DFT results

- TaW3S8 in Pmm2: GFN1-xTB (tight binding) volume 16.8 Å³ per atom
- A15 Nb3Pt in Pm-3n: LAK density of states within about 0.2 eV of the Fermi level 1.174 states/eV per atom
- Cd4SSe2Te in Cm: Stillinger-Weber (force field) volume 28.4 Å³ per atom
- Co7PtPd6 in P4/mmm: EAM (force field) bulk modulus 196 GPa
- K2V2B2O7 in P-31c: PBE+U largest spin moment on one atom 1.860 μB
- HfCl4 (hafnium(IV) chloride) in P2/c, +1% [100] uniaxial strain: PBE+D3(BJ) volume 27.4 Å³ per atom [measured: unstrained HfCl4 (P2/c): volume 27.35 Å³/atom (diffraction)]
- Mg4GeSiO8 in P3m1: PET-MAD-S 1.6 (machine-learned potential) volume 10.7 Å³ per atom
- CaZnO2 in P-4m2: r2SCAN+rVV10 volume 12.7 Å³ per atom